Relaxed structures from a DFT study of Ru on Ge's site in GeO2 (P42/mnm)

They can include metastable forms and reference structures, such as a clean host or a free molecule. Learned potentials proposed many of the starting structures, and made any amorphous part.

A periodic cell (Ge77O156Ru, charge -1, atomic moments summing to 1 μB), relaxed in r2SCAN:
234
Lattice="0 13.235 2.8701 -13.235 0 2.8701 8.8233 4.4117 11.4803" pbc="T T T"
Ru -0.001 0 0.002
O -5.274 0.859 1.435
Ge -2.194 2.194 1.447
O -0.859 5.274 1.435
O -0.89 0.891 1.551
O -7.478 1.348 2.871
O -11.84 1.395 2.869
O -3.094 1.368 2.892
O 1.361 1.36 2.883
O -10.149 3.086 2.87
O -5.759 3.064 2.872
O -1.368 3.095 2.892
Ge -8.82 4.415 2.87
Ge -4.409 4.409 2.87
Ge -0.006 4.413 2.874
O -7.475 5.76 2.87
O -3.064 5.759 2.872
O 1.348 5.759 2.871
O -5.76 7.475 2.87
O -1.349 7.479 2.871
Ge -4.415 8.82 2.87
Ge 0.004 8.831 2.87
O -3.086 10.149 2.87
O -1.395 11.84 2.87
O -9.671 0.86 4.312
Ge -11.02 2.216 4.309
Ge -6.621 2.206 4.306
Ge -2.207 2.206 4.313
Ge 2.208 2.207 4.307
O -12.376 3.564 4.312
O -7.957 3.561 4.308
O -3.558 3.557 4.311
O 0.86 3.559 4.309
O -9.676 5.28 4.307
O -5.273 5.273 4.302
O -0.855 5.28 4.311
Ge -11.031 6.617 4.305
Ge -6.621 6.62 4.305
Ge -2.205 6.621 4.306
Ge 2.204 6.62 4.304
O -7.968 7.967 4.305
O -3.561 7.957 4.308
O 0.858 7.962 4.305
O -9.685 9.684 4.303
O -5.28 9.676 4.307
O -0.86 9.672 4.312
Ge -6.618 11.031 4.305
Ge -2.217 11.019 4.31
O -3.564 12.376 4.313
O 0.89 12.344 4.421
O -10.162 3.074 5.745
O -5.761 3.065 5.741
O -1.348 3.069 5.746
O 3.066 3.066 5.74
Ge -8.823 4.415 5.74
Ge -4.414 4.415 5.737
Ge 0.001 4.414 5.741
O -7.478 5.762 5.739
O -3.065 5.761 5.74
O 1.347 5.761 5.74
O -10.173 7.478 5.74
O -5.763 7.477 5.739
O -1.348 7.478 5.743
O 3.063 7.477 5.74
Ge -8.831 8.831 5.74
Ge -4.416 8.823 5.74
Ge 0.005 8.823 5.744
O -11.89 10.175 5.739
O -7.479 10.172 5.74
O -3.074 10.162 5.746
O -10.176 11.89 5.739
O -5.76 11.887 5.741
Ge -8.831 13.231 5.739
Ge -4.414 13.24 5.744
O 1.368 10.14 5.761
O -1.361 11.874 5.754
Ge 0 13.235 5.762
Ge -6.619 2.206 7.176
Ge -2.206 2.206 7.175
O -7.964 3.556 7.175
O -3.554 3.554 7.168
O 0.861 3.555 7.175
O 5.265 3.553 7.17
O -9.682 5.275 7.175
O -5.274 5.274 7.166
O -0.857 5.273 7.175
O 3.545 5.267 7.17
Ge -6.623 6.622 7.173
Ge -2.206 6.619 7.176
Ge 2.206 6.617 7.175
O -7.97 7.969 7.173
O -3.557 7.964 7.175
O 0.855 7.956 7.181
O -9.685 9.685 7.176
O -5.275 9.682 7.175
O -0.859 9.677 7.181
O 3.556 9.678 7.184
Ge -11.041 11.041 7.186
Ge -6.62 11.032 7.175
Ge -2.207 11.028 7.178
Ge 2.207 11.027 7.183
O -7.963 12.377 7.175
O -3.56 12.375 7.18
O 0.861 12.373 7.205
O -5.28 14.09 7.181
O -0.86 14.095 7.205
O -5.761 3.063 8.604
O -1.342 3.063 8.604
O 3.066 3.063 8.607
Ge -8.824 4.414 8.608
Ge -4.412 4.413 8.597
Ge 0.003 4.412 8.608
Ge 4.412 4.417 8.606
O -7.482 5.763 8.603
O -3.063 5.761 8.603
O 1.35 5.759 8.61
O 5.73 5.78 8.589
O -5.763 7.482 8.602
O -1.346 7.478 8.61
O 3.065 7.474 8.611
Ge -8.829 8.829 8.609
Ge -4.414 8.825 8.608
Ge 0.002 8.822 8.613
Ge 4.417 8.818 8.611
O -7.477 10.172 8.61
O -3.066 10.169 8.61
O 1.351 10.165 8.618
O -10.141 11.867 8.632
O -5.761 11.888 8.611
O -1.349 11.886 8.617
O 3.07 11.884 8.618
Ge -8.823 13.23 8.614
Ge -4.414 13.234 8.612
Ge 0.001 13.234 8.623
Ge 4.412 13.233 8.612
O -7.478 14.583 8.613
O -3.07 14.583 8.616
O 1.35 14.584 8.616
O -3.551 3.551 10.015
O 0.869 3.556 10.039
O -5.273 5.274 10.015
O -0.852 5.271 10.04
O 3.551 5.269 10.045
Ge -6.619 6.619 10.038
Ge -2.204 6.619 10.043
Ge 2.209 6.615 10.046
Ge 6.63 6.606 10.035
O -7.968 7.968 10.037
O -3.553 7.97 10.04
O 0.863 7.964 10.046
O 5.274 7.961 10.045
O -5.267 9.691 10.039
O -0.855 9.683 10.046
O 3.558 9.678 10.048
Ge -6.617 11.029 10.045
Ge -2.206 11.027 10.045
Ge 2.211 11.025 10.047
O -3.555 12.374 10.045
O 5.271 12.372 10.046
O -5.273 14.092 10.046
O 3.552 14.09 10.046
Ge 2.208 15.441 10.045
O -7.957 12.379 10.051
O 0.862 12.373 10.054
O -9.677 14.094 10.05
O -0.857 14.093 10.053
Ge -4.412 4.412 11.458
Ge 0.002 4.406 11.476
Ge 4.42 4.416 11.481
O -3.051 5.772 11.467
O 1.348 5.759 11.479
O 5.764 5.757 11.481
O -5.78 7.506 11.459
O -1.338 7.485 11.475
O 3.067 7.474 11.481
O 7.478 7.472 11.481
Ge -4.417 8.824 11.476
Ge 0.004 8.824 11.48
Ge 4.419 8.816 11.481
O -7.474 10.17 11.481
O -3.063 10.169 11.477
O 1.351 10.169 11.482
O 5.761 10.168 11.481
O -5.759 11.886 11.48
O -1.347 11.886 11.48
O 3.066 11.885 11.481
Ge -4.412 13.232 11.479
Ge 0.003 13.232 11.484
Ge 4.411 13.231 11.48
O -7.478 14.581 11.481
O -3.063 14.577 11.474
O 1.349 14.582 11.48
O 5.75 14.573 11.476
O -5.301 5.302 12.8
O -0.848 5.271 12.908
Ge -2.195 6.628 12.911
Ge 2.206 6.616 12.916
O -3.552 7.975 12.909
O 0.868 7.971 12.914
O 5.273 7.963 12.918
O -5.269 9.684 12.915
O -0.851 9.69 12.913
O 3.556 9.68 12.915
Ge -6.615 11.027 12.916
Ge -2.206 11.026 12.914
Ge 2.209 11.027 12.916
Ge 6.619 11.029 12.916
O -3.556 12.367 12.909
O 0.861 12.374 12.918
O 5.264 12.367 12.914
O -5.271 14.087 12.911
O -0.854 14.089 12.91
O 3.545 14.086 12.913
O 7.964 14.083 12.908
Ge -6.619 15.439 12.914
Ge -2.205 15.441 12.908
Ge 2.209 15.441 12.915
Ge 6.608 15.431 12.912
O 5.26 16.787 12.909
O -3.063 10.168 14.35
O -5.759 11.887 14.349
O -1.348 11.887 14.349
Ge -4.406 13.233 14.347
O -3.044 14.552 14.328
O 1.348 14.583 14.349
O -5.773 16.286 14.337
O -1.317 16.279 14.329
O 3.066 16.298 14.35
Ge -4.416 8.815 14.351
Ge -0.003 13.238 14.351
O -3.522 16.757 15.67
O -3.553 12.373 15.786
Ge -2.218 15.453 15.773
O 0.862 16.788 15.785

A periodic cell (Ge77O156Ru, charge +1, atomic moments summing to 2.8 μB), relaxed in r2SCAN:
234
Lattice="0 13.235 2.8701 -13.235 0 2.8701 8.8233 4.4117 11.4803" pbc="T T T"
Ru 0 0 -0.001
O -5.266 0.861 1.434
Ge -2.241 2.241 1.439
O -0.861 5.265 1.434
O -0.868 0.868 1.476
O -7.475 1.349 2.868
O 1.344 1.344 2.866
O -11.863 1.371 2.87
O -3.065 1.35 2.868
O -10.166 3.069 2.87
O -5.759 3.066 2.868
O -1.35 3.064 2.868
Ge -8.816 4.419 2.87
Ge -4.419 4.42 2.871
Ge 0.001 4.414 2.871
O -7.475 5.76 2.87
O -3.066 5.759 2.868
O 1.347 5.76 2.87
O -5.76 7.475 2.87
O -1.348 7.476 2.868
Ge -4.419 8.816 2.87
Ge -0.003 8.818 2.87
O -3.069 10.166 2.87
O -1.372 11.864 2.87
O -9.688 0.858 4.303
Ge -11.005 2.229 4.322
Ge -6.616 2.207 4.304
Ge -2.213 2.212 4.309
Ge 2.205 2.204 4.313
O -12.377 3.547 4.304
O 0.857 3.55 4.304
O -7.966 3.552 4.305
O -3.555 3.556 4.299
O -9.682 5.268 4.306
O -5.271 5.272 4.304
O -0.858 5.269 4.303
Ge -11.026 6.617 4.307
Ge -6.615 6.615 4.305
Ge -2.206 6.617 4.303
Ge 2.208 6.616 4.306
O -7.959 7.958 4.304
O -3.552 7.966 4.305
O 0.861 7.97 4.304
O -9.669 9.669 4.311
O -5.268 9.682 4.307
O -0.858 9.689 4.303
Ge -6.617 11.026 4.307
Ge -2.23 11.006 4.322
O -3.547 12.377 4.304
O 0.868 12.368 4.346
O -5.758 3.064 5.737
O -1.349 3.065 5.74
O 3.065 3.063 5.743
Ge -8.816 4.418 5.742
Ge -4.41 4.411 5.734
Ge 0 4.412 5.74
O -7.473 5.76 5.74
O -3.064 5.759 5.737
O 1.347 5.76 5.739
O -10.168 7.476 5.741
O -5.76 7.474 5.74
O -1.348 7.478 5.736
O 3.066 7.477 5.74
Ge -8.806 8.806 5.742
Ge -4.418 8.816 5.742
Ge -0.002 8.821 5.74
O -11.892 10.182 5.74
O -7.475 10.168 5.742
O 1.349 10.172 5.737
O -10.182 11.892 5.74
O -5.76 11.887 5.74
O -1.344 11.892 5.736
Ge -8.817 13.238 5.74
Ge -4.415 13.234 5.742
O -10.167 3.068 5.752
O -3.068 10.167 5.752
Ge 0 13.236 5.797
Ge -6.618 2.205 7.171
Ge -2.206 2.206 7.175
O -7.963 3.554 7.176
O -3.552 3.552 7.167
O 0.859 3.554 7.175
O 5.274 3.555 7.177
O -9.68 5.27 7.176
O -5.268 5.269 7.167
O -0.858 5.271 7.174
O 3.555 5.271 7.176
Ge -6.613 6.613 7.176
Ge -2.204 6.618 7.17
Ge 2.205 6.618 7.175
O -7.958 7.958 7.179
O -3.554 7.963 7.176
O 0.858 7.966 7.174
O -9.669 9.67 7.172
O -5.27 9.68 7.176
O -0.857 9.686 7.174
O 3.553 9.682 7.17
Ge -10.994 10.994 7.179
Ge -6.616 11.027 7.177
Ge -2.204 11.031 7.183
Ge 2.209 11.025 7.178
O -7.97 12.374 7.174
O -3.55 12.379 7.175
O 0.861 12.374 7.195
O -5.269 14.093 7.174
O -0.863 14.098 7.195
O -5.757 3.065 8.605
O -1.346 3.063 8.61
O 3.066 3.064 8.614
Ge -8.822 4.412 8.611
Ge -4.41 4.41 8.59
Ge 0 4.412 8.609
Ge 4.409 4.41 8.61
O -7.475 5.759 8.611
O -3.064 5.758 8.605
O 1.348 5.759 8.611
O 5.76 5.76 8.613
O -5.759 7.476 8.611
O -1.349 7.476 8.608
O 3.065 7.478 8.61
Ge -8.815 8.815 8.614
Ge -4.411 8.823 8.611
Ge -0.001 8.824 8.61
Ge 4.403 8.832 8.607
O -7.477 10.169 8.611
O -3.063 10.171 8.613
O 1.347 10.171 8.61
O -10.172 11.887 8.608
O -5.76 11.888 8.61
O -1.348 11.889 8.616
O 3.063 11.888 8.609
Ge -8.821 13.237 8.611
Ge -4.412 13.235 8.611
Ge -0.002 13.236 8.63
Ge 4.411 13.235 8.61
O -7.478 14.583 8.607
O -3.066 14.584 8.61
O 1.346 14.582 8.615
O -3.549 3.549 10.026
O 0.858 3.554 10.046
O -5.272 5.273 10.025
O -0.862 5.268 10.046
O 3.558 5.273 10.047
Ge -6.621 6.622 10.043
Ge -2.208 6.616 10.037
Ge 2.204 6.62 10.044
Ge 6.582 6.653 10.042
O -3.555 7.961 10.047
O 0.858 7.967 10.045
O 5.257 7.977 10.048
O -5.27 9.68 10.046
O -0.858 9.684 10.045
O 3.546 9.689 10.041
Ge -6.617 11.029 10.046
Ge 2.201 11.034 10.044
O -7.967 12.376 10.045
O -3.554 12.376 10.046
O 5.268 12.377 10.045
O -9.686 14.092 10.044
O -5.271 14.093 10.045
O 3.551 14.093 10.045
Ge 2.206 15.442 10.05
O -7.965 7.965 10.051
Ge -2.207 11.029 10.05
O 0.857 12.378 10.054
O -0.86 14.095 10.054
Ge -4.412 4.411 11.424
Ge 0.003 4.413 11.479
Ge 4.406 4.409 11.481
O -3.067 5.755 11.485
O 1.348 5.759 11.481
O 5.77 5.755 11.481
O -5.76 7.475 11.483
O -1.344 7.48 11.469
O 3.064 7.479 11.479
O 7.48 7.465 11.481
Ge -4.41 8.826 11.48
Ge 0.006 8.831 11.479
Ge 4.394 8.841 11.479
O -7.477 10.17 11.48
O -3.064 10.169 11.485
O 1.348 10.173 11.48
O 5.756 10.171 11.479
O -5.759 11.887 11.481
O -1.348 11.888 11.484
O 3.062 11.887 11.48
Ge -4.412 13.235 11.48
Ge -0.002 13.236 11.487
Ge 4.404 13.229 11.479
O -7.476 14.584 11.478
O -3.063 14.582 11.481
O 1.347 14.583 11.483
O 5.755 14.579 11.469
O -5.28 5.28 12.874
O -0.864 5.27 12.916
Ge -2.182 6.641 12.899
Ge 2.206 6.621 12.914
O -3.553 7.958 12.918
O 0.856 7.965 12.914
O 5.258 7.978 12.91
O -5.273 9.677 12.917
O -0.86 9.681 12.915
O 3.547 9.688 12.917
Ge -6.62 11.031 12.915
Ge -2.205 11.03 12.917
Ge 2.203 11.032 12.915
Ge 6.615 11.03 12.914
O -3.553 12.378 12.917
O 0.859 12.375 12.916
O 5.27 12.379 12.914
O -5.269 14.097 12.917
O -0.856 14.091 12.922
O 3.554 14.094 12.915
O 7.965 14.1 12.916
Ge -6.617 15.443 12.907
Ge -2.199 15.435 12.912
Ge 2.204 15.44 12.917
Ge 6.594 15.418 12.898
O 5.277 16.788 12.918
Ge -4.413 13.233 14.349
Ge 0.008 13.227 14.349
Ge -4.409 8.829 14.351
O -3.063 10.171 14.353
O -5.759 11.887 14.351
O -1.346 11.887 14.353
O -3.061 14.583 14.353
O 1.347 14.581 14.353
O -5.756 16.302 14.354
O -1.347 16.297 14.353
O 3.063 16.298 14.353
O -3.543 16.779 15.745
O -3.551 12.382 15.786
Ge -2.17 15.406 15.782
O 0.854 16.786 15.786

A periodic cell (Ge31O64Ru, charge +2), relaxed in HSE06 with forces of up to 0.22 eV/Å left:
96
Lattice="0 8.8233 -5.7402 8.8233 0 -5.7402 -8.8233 0 -5.7402" pbc="T T T"
O 0.846 7.977 -15.76
O -1.35 7.476 -14.356
O 0.854 3.534 -12.911
O -0.85 5.262 -12.918
Ge -2.204 6.62 -12.905
Ge 2.211 6.613 -12.912
O -3.563 7.975 -12.917
O 0.858 7.966 -12.9
O 5.29 7.97 -12.911
O -1.344 3.044 -11.482
Ge 0.003 4.417 -11.482
O -3.061 5.764 -11.482
O 1.358 5.755 -11.482
O -5.781 7.481 -11.482
O -1.352 7.474 -11.482
O 3.069 7.466 -11.482
Ge 4.407 8.82 -11.482
O 0.853 3.533 -10.052
O 3.562 5.262 -10.05
Ge -2.205 6.62 -10.058
Ge 2.211 6.613 -10.051
O 0.858 7.965 -10.062
O 5.29 7.97 -10.052
O -0.848 0.848 -10.022
Ge -2.25 2.25 -10.046
Ge 2.239 2.241 -10.005
O -3.566 3.566 -10.048
O 5.26 3.563 -10.05
O -5.258 5.259 -10.048
O -0.85 5.262 -10.046
Ge -6.575 6.575 -10.045
Ge 6.583 6.585 -10.006
O -3.563 7.975 -10.046
O 1.348 1.349 -8.615
O -3.059 1.355 -8.613
O 5.764 1.355 -8.61
O -5.757 3.068 -8.632
O -1.354 3.059 -8.613
O 3.067 3.069 -8.591
O 7.468 3.059 -8.61
Ge -4.412 4.413 -8.607
Ge 0 4.413 -8.611
Ge 4.411 4.413 -8.616
O -7.47 5.766 -8.613
O -3.068 5.757 -8.632
O 1.354 5.766 -8.61
O 5.756 5.757 -8.591
O -5.766 7.471 -8.613
O -1.349 7.476 -8.608
O 3.058 7.47 -8.61
Ge -0.001 0.001 -8.541
O -5.291 0.855 -7.171
O -0.859 0.86 -7.16
O 3.562 0.851 -7.177
Ge -6.584 2.241 -7.218
Ge -2.212 2.212 -7.172
Ge 2.203 2.205 -7.165
Ge 6.573 2.251 -7.178
O -3.563 3.563 -7.173
O 0.849 3.563 -7.177
O 5.257 3.567 -7.175
O -5.262 5.262 -7.174
O -0.855 5.292 -7.171
O 3.565 5.259 -7.175
Ge -2.24 6.585 -7.218
Ge 2.248 6.575 -7.178
O 0.848 7.975 -7.204
Ge -4.408 0.005 -5.742
Ge -0.001 0.001 -5.741
O -7.513 1.312 -5.741
O 5.78 1.344 -5.742
O -3.07 1.359 -5.742
O 1.351 1.352 -5.742
O -5.785 3.04 -5.742
O -1.359 3.071 -5.742
O 3.06 3.062 -5.742
Ge -4.412 4.413 -5.742
Ge -0.005 4.408 -5.742
Ge 4.411 4.413 -5.741
O -3.04 5.785 -5.742
O 1.343 5.781 -5.741
O -1.312 7.514 -5.742
O -5.291 0.855 -4.313
O -0.859 0.86 -4.322
O 3.562 0.851 -4.306
Ge -2.212 2.212 -4.311
Ge 2.203 2.205 -4.318
O 0.849 3.563 -4.306
O -0.855 5.292 -4.312
Ge -4.412 0.001 -2.871
Ge -0.001 0.001 -2.94
Ge 4.411 0.001 -2.871
O 1.348 1.349 -2.868
Ge -0.001 4.413 -2.871
O -0.849 0.85 -1.462
Ru 0.001 -0.001 -0.005

A periodic cell (Ge31O64Ru, charge +1, net moment 3 μB), relaxed in HSE06:
96
Lattice="0 8.8233 -5.7402 8.8233 0 -5.7402 -8.8233 0 -5.7402" pbc="T T T"
O 0.86 7.963 -15.753
O -1.349 7.476 -14.354
O 0.855 3.553 -12.916
O -0.853 5.266 -12.917
Ge -2.205 6.62 -12.911
Ge 2.211 6.613 -12.914
O -3.559 7.972 -12.917
O 0.857 7.966 -12.904
O 5.271 7.969 -12.916
O -1.35 3.052 -11.482
Ge 0.003 4.416 -11.482
O -3.061 5.763 -11.482
O 1.356 5.76 -11.482
O -5.773 7.475 -11.482
O -1.351 7.474 -11.482
O 3.064 7.468 -11.482
Ge 4.408 8.821 -11.482
Ge -2.205 6.62 -10.052
O 0.857 7.966 -10.059
O -0.861 0.862 -10.013
Ge -2.24 2.24 -10.044
Ge 2.225 2.227 -10.03
O -3.565 3.565 -10.047
O 0.854 3.553 -10.047
O 5.263 3.561 -10.046
O -5.26 5.26 -10.047
O -0.853 5.266 -10.047
O 3.559 5.264 -10.047
Ge -6.585 6.585 -10.044
Ge 2.211 6.613 -10.049
Ge 6.597 6.598 -10.03
O -3.559 7.972 -10.047
O 5.271 7.969 -10.047
Ge -0.001 0.001 -8.559
O 1.348 1.349 -8.614
O -3.062 1.357 -8.613
O 5.762 1.357 -8.611
O -5.761 3.064 -8.622
O -1.357 3.062 -8.613
O 3.062 3.064 -8.602
O 7.467 3.062 -8.611
Ge -4.412 4.413 -8.606
Ge 0 4.413 -8.612
Ge 4.411 4.413 -8.618
O -7.468 5.763 -8.613
O -3.063 5.761 -8.621
O 1.356 5.763 -8.611
O 5.76 5.761 -8.602
O -5.763 7.469 -8.613
O -1.349 7.476 -8.61
O 3.061 7.468 -8.611
O -5.272 0.856 -7.176
O -0.859 0.859 -7.164
O 3.558 0.854 -7.177
Ge -6.598 2.227 -7.194
Ge -2.212 2.212 -7.174
Ge 2.203 2.205 -7.171
Ge 6.583 2.24 -7.18
O -3.561 3.561 -7.177
O 0.852 3.559 -7.176
O 5.258 3.565 -7.176
O -5.264 5.264 -7.177
O -0.855 5.273 -7.176
O 3.564 5.26 -7.176
Ge -2.226 6.599 -7.194
Ge 2.239 6.585 -7.18
O 0.861 7.963 -7.211
Ge -4.409 0.005 -5.742
Ge -0.001 0.001 -5.742
O -7.455 1.37 -5.741
O -3.065 1.357 -5.742
O 1.35 1.351 -5.742
O 5.772 1.351 -5.742
O -5.763 3.062 -5.742
O -1.357 3.065 -5.742
O 3.06 3.062 -5.742
Ge -4.412 4.413 -5.742
Ge -0.004 4.41 -5.742
Ge 4.411 4.413 -5.742
O -3.062 5.763 -5.742
O 1.349 5.773 -5.742
O -1.369 7.456 -5.741
O -5.272 0.856 -4.307
O -0.858 0.859 -4.319
O 3.558 0.854 -4.307
Ge -2.212 2.212 -4.309
Ge 2.203 2.205 -4.312
O 0.852 3.559 -4.307
O -0.856 5.272 -4.307
Ge -4.412 0.001 -2.871
Ge -0.001 0.001 -2.924
Ge 4.411 0.001 -2.872
O 1.347 1.349 -2.87
Ge -0.001 4.413 -2.871
O -0.862 0.862 -1.471
Ru -0.001 0.001 -0.002

A periodic cell (Ge31O64Ru, net moment 2 μB), relaxed in HSE06:
96
Lattice="0 8.8233 -5.7402 8.8233 0 -5.7402 -8.8233 0 -5.7402" pbc="T T T"
O 0.868 7.955 -15.708
O -1.361 7.465 -14.343
O 0.853 3.553 -12.918
O -0.856 5.262 -12.914
Ge -2.207 6.617 -12.913
Ge 2.21 6.614 -12.913
O -3.563 7.969 -12.914
O 0.856 7.967 -12.9
O 5.271 7.971 -12.918
O -1.345 3.047 -11.482
Ge -0.001 4.408 -11.482
O -3.062 5.763 -11.482
O 1.355 5.757 -11.482
O -5.778 7.481 -11.482
O -1.355 7.47 -11.482
O 3.066 7.469 -11.482
Ge -2.207 6.617 -10.05
Ge 2.21 6.614 -10.051
O 0.856 7.967 -10.064
O -0.869 0.87 -9.968
Ge -2.209 2.209 -10.039
Ge 2.219 2.221 -10.034
O -3.558 3.558 -10.049
O 0.852 3.552 -10.046
O 5.263 3.561 -10.047
O -5.267 5.267 -10.049
O -0.856 5.262 -10.049
O 3.56 5.264 -10.048
Ge -6.616 6.616 -10.039
Ge 6.603 6.605 -10.034
O -3.563 7.969 -10.049
O 5.271 7.971 -10.046
Ge -0.001 0.001 -8.575
O -3.073 1.361 -8.602
O 1.359 1.361 -8.603
O 5.751 1.361 -8.621
O -5.758 3.067 -8.618
O -1.361 3.074 -8.602
O 3.066 3.067 -8.605
O 7.463 3.073 -8.621
Ge -4.412 4.413 -8.613
Ge 0 4.413 -8.612
Ge 4.411 4.413 -8.611
O -7.464 5.752 -8.602
O -3.067 5.758 -8.618
O 1.36 5.752 -8.621
O 5.757 5.758 -8.605
O -5.752 7.465 -8.602
O -1.361 7.465 -8.62
O 3.071 7.465 -8.621
O 0.868 7.956 -7.255
O -5.272 0.855 -7.178
O -0.857 0.858 -7.159
O 3.562 0.856 -7.174
Ge -6.604 2.221 -7.189
Ge -2.211 2.211 -7.173
Ge 2.206 2.208 -7.173
Ge 6.615 2.209 -7.184
O -3.561 3.561 -7.176
O 0.854 3.563 -7.174
O 5.266 3.558 -7.174
O -5.264 5.264 -7.176
O -0.854 5.273 -7.178
O 3.557 5.267 -7.174
Ge -2.22 6.605 -7.189
Ge 2.207 6.616 -7.184
Ge -4.417 0 -5.742
Ge -0.001 0.001 -5.742
Ge 4.416 0.002 -5.742
O 5.777 1.345 -5.742
O -7.449 1.376 -5.742
O -3.068 1.357 -5.742
O 1.354 1.355 -5.742
O -5.759 3.066 -5.742
O -1.356 3.068 -5.742
O 3.061 3.063 -5.742
Ge -4.412 4.413 -5.742
Ge 0 4.418 -5.742
Ge 4.411 4.413 -5.742
O -3.065 5.759 -5.742
O 1.343 5.778 -5.742
O -1.375 7.45 -5.742
O -5.272 0.855 -4.306
O -0.857 0.858 -4.324
O 3.562 0.856 -4.309
Ge -2.211 2.211 -4.311
Ge 2.206 2.208 -4.31
O 0.854 3.564 -4.309
O -0.854 5.273 -4.306
Ge -4.412 0.001 -2.872
Ge -0.001 0.001 -2.909
Ge 4.411 0.001 -2.872
O 1.359 1.361 -2.88
Ge -0.001 4.413 -2.872
O -0.869 0.87 -1.515
Ru -0.001 0.001 -0.001

A periodic cell (Ge31O64Ru, charge -1, net moment 1 μB), relaxed in HSE06:
96
Lattice="0 8.8233 -5.7402 8.8233 0 -5.7402 -8.8233 0 -5.7402" pbc="T T T"
O 0.887 7.937 -15.67
O -1.366 7.46 -14.34
O 0.849 3.557 -12.919
O -0.857 5.263 -12.913
Ge -2.208 6.617 -12.917
Ge 2.208 6.615 -12.913
O -3.562 7.967 -12.913
O 0.855 7.968 -12.897
O 5.266 7.975 -12.919
O -1.349 3.052 -11.482
Ge -0.005 4.403 -11.482
O -3.062 5.762 -11.482
O 1.354 5.756 -11.482
O -5.773 7.476 -11.482
O -1.357 7.468 -11.482
O 3.067 7.47 -11.482
Ge -4.422 8.82 -11.482
O -0.858 5.263 -10.05
Ge 2.208 6.615 -10.051
O -3.562 7.967 -10.05
O 0.856 7.968 -10.066
Ge -2.192 2.193 -10.034
Ge 2.212 2.214 -10.046
O -3.556 3.556 -10.049
O 0.848 3.557 -10.045
O 5.263 3.56 -10.047
O -5.269 5.269 -10.049
O 3.559 5.265 -10.047
Ge -6.632 6.633 -10.034
Ge -2.208 6.617 -10.047
Ge 6.61 6.612 -10.046
O 5.266 7.975 -10.045
O -0.887 0.889 -9.93
Ge 0 0.001 -8.597
O -3.087 1.369 -8.594
O 1.365 1.366 -8.6
O 5.737 1.369 -8.629
O -5.758 3.067 -8.613
O -1.369 3.088 -8.594
O 3.066 3.067 -8.61
O 7.455 3.087 -8.629
Ge -4.412 4.413 -8.614
Ge -0.001 4.413 -8.612
Ge 4.411 4.413 -8.61
O -7.456 5.738 -8.594
O 1.368 5.738 -8.629
O -3.067 5.758 -8.613
O 5.757 5.758 -8.61
O -5.737 7.457 -8.594
O -1.366 7.46 -8.623
O 3.086 7.457 -8.629
O 0.886 7.937 -7.293
O -5.268 0.851 -7.179
O -0.857 0.857 -7.157
O 3.561 0.858 -7.173
Ge -6.611 2.214 -7.178
Ge -2.21 2.21 -7.173
Ge 2.207 2.208 -7.176
Ge 6.631 2.192 -7.189
O -3.56 3.56 -7.177
O 0.856 3.562 -7.173
O 5.268 3.556 -7.174
O -5.265 5.265 -7.177
O -0.85 5.269 -7.179
O 3.555 5.269 -7.175
Ge -2.214 6.612 -7.178
Ge 2.191 6.633 -7.189
Ge -0.001 0.001 -5.742
Ge 4.421 0.006 -5.742
Ru 8.822 0.001 -5.74
O 5.772 1.349 -5.742
O -7.427 1.398 -5.742
O -3.069 1.355 -5.742
O 1.356 1.357 -5.742
O -5.746 3.079 -5.742
O -1.355 3.069 -5.742
O 3.061 3.063 -5.742
Ge -4.412 4.413 -5.742
Ge 0.004 4.423 -5.742
Ge 4.411 4.413 -5.742
O -3.078 5.746 -5.742
O 1.348 5.773 -5.742
O -1.398 7.427 -5.742
O -5.267 0.851 -4.305
O -0.857 0.858 -4.326
O 3.561 0.858 -4.31
Ge -2.209 2.21 -4.311
Ge 2.207 2.208 -4.307
O 0.856 3.562 -4.31
O -0.85 5.268 -4.305
Ge -4.412 0.001 -2.872
Ge -0.001 0.001 -2.887
Ge 4.411 0.001 -2.872
O 1.364 1.366 -2.883
Ge -0.001 4.413 -2.872
O -0.888 0.888 -1.553
